DFT results

IrOsTi$_{3}$ (I4mm) by r2SCAN => modulus of rigidity 115 GPa, Young's modulus 294 GPa
AlGa$_{2}$O$_{6}$Sc (R3) by r2SCAN => density 5.21 g/cm³, signed distance to the hull of all other phases (positive above) 50 meV atom⁻¹, atomisation energy per atom 5.82 eV per atom
ScTe$_{3}$Y (P6$_{3}$/mmc) by r2SCAN+rVV10 => mean atomic volume 34.8 Å³ per atom
Cr$_{2}$SeTe(10$\bar{1}$2) surface (P$\bar{6}$m2) by r2SCAN => specific surface energy 0.50 J m-2
Mn3TaN4 (P-43m) by r2SCAN => mean atomic volume 12.3 Å³ per atom
F$_{5}$Mn$_{2}$ (P$\bar{1}$) by r2SCAN+U => formation enthalpy -2.86 eV per atom
BaFe$_{4}$O$_{7}$ (P$\bar{3}$1c) by r2SCAN+U => theoretical minimum direct band gap 2.42 eV
alpha-NaFeO2-type HfN$_{2}$Sr by r2SCAN => formation enthalpy -1.60 eV per atom
C$_{4}$CoSc$_{3}$ (Immm) by r2SCAN => density 4.55 g/cm³, signed distance to the hull of all other phases (positive above) -50 meV atom⁻¹, atomisation energy per atom 6.43 eV per atom, DOS at E$_{F}$ 0.26 per eV per atom
NaBa2BrO6 (Fm-3m) by r2SCAN => formation enthalpy -1.56 eV per atom
Au2Sn2O3 (P21/c) by r2SCAN+rVV10 => density 10.75 g/cm³, signed distance to the hull of all other phases (positive above) 80 meV atom⁻¹, atomisation energy per atom 4.50 eV per atom, DOS at E$_{F}$ 0.17 per eV per atom
Zr2Os3Zn (P63/mmc), (0001) surface by r2SCAN => specific surface energy 2.16 J m-2
HfNa$_{3}$O$_{5}$Tb (P2/c) by r2SCAN => density 6.28 g/cm³, signed distance to the hull of all other phases (positive above) 16 meV atom⁻¹
I$_{6}$TiV (P4$_{2}$/m) by r2SCAN+U+rVV10 => theoretical energy gap 1.08 eV
LiNiO2 (I41/a) by r2SCAN+U => maximum on-site magnetic moment 0.99 Bohr magnetons, magnetization 0.00 T, FM stabilisation energy against the most favourable competing order -3 meV per magnetic atom
CoIn2AlO6 (Amm2) by r2SCAN => formation enthalpy -2.01 eV per atom
MgNb2O6 (Pbcn) by r2SCAN => magnetization M 0.00 Bohr magnetons per atom
Co$_{2}$Hf$_{3}$Pd$_{13}$Ti$_{2}$ (P4/mmm) by r2SCAN => formation enthalpy -0.71 eV per atom
HfTi$_{7}$ (Fm$\bar{3}$m) by r2SCAN => mean atomic volume 18.1 Å³ per atom
TaW4C5 (Amm2) by the RPA on the bulk modulus (on r2SCAN's orbitals) => bulk modulus in the random-phase approximation 379 GPa
CaLa$_{3}$Mn$_{2}$NbO$_{12}$Ti (P1) by r2SCAN+U => magnetization M 0.00 Bohr magnetons per atom
AuInPdTi (F$\bar{4}$3m), double counting: fixed, bands: r2scan, kelvin: 600 by r2SCAN+DMFT at 600 K with a fixed double counting, paramagnetic => DMFT-calculated electronic gap of the paramagnet 0.0 eV, DFT+DMFT mass enhancement factor 1.22, DMFT Sommerfeld coefficient C$_{el}$/T per formula unit 5.7 mJ/(mol K²), maximum single-axis long-lived local moment of the paramagnetic phase from DMFT 0.21 Bohr magnetons, maximum DMFT instantaneous local moment √⟨m_z²⟩ 1.61 Bohr magnetons
Ta3Fe2Si (C2) by r2SCAN (remark: the magnetic order is undecided) => maximum on-site magnetic moment 2.26 Bohr magnetons, magnetization 0.18 T, abs(P(E$_{F}$)) 1 %, FM stabilisation energy against the most favourable competing order -5 meV per magnetic atom
Sc2GeTe (R-3m), (10-17) surface by r2SCAN => specific surface energy 0.79 J m-2
AlC$_{2}$GaMn$_{4}$ (P$\bar{6}$m2) by r2SCAN => K$_{0}$ 166 GPa
zinc-blende GeSi (F-43m), no spin by r2SCAN => density 3.92 g/cm³, atomisation energy per atom 4.26 eV per atom
AuBiK$_{2}$ (Cmcm) by r2SCAN+rVV10 => mean atomic volume 34.4 Å³ per atom
BaGe$_{2}$HgO$_{6}$ (P2$_{1}$/c) by r2SCAN => mean atomic volume 17.3 Å³ per atom
Al$_{2}$BeInN$_{5}$Si (P2$_{1}$) by G₀W₀@r2SCAN => theoretical E$_{g}$,dir − E$_{g}$ (G0W0, no excitonic effects) 0.06 eV
Mn3SiO8 (C2/m) by r2SCAN+U => formation enthalpy -2.11 eV per atom
germanium (I$\bar{4}$2d) by r2SCAN => mean atomic volume 20.8 Å³ per atom [measured: Ge (Fd-3m): volume 22.63 Å³/atom (298 K, diffraction)]
Cd$_{3}$Ni$_{2}$O$_{7}$Sn (R$\bar{3}$m) by r2SCAN+U => density 5.32 g/cm³, signed distance to the hull of all other phases (positive above) 556 meV atom⁻¹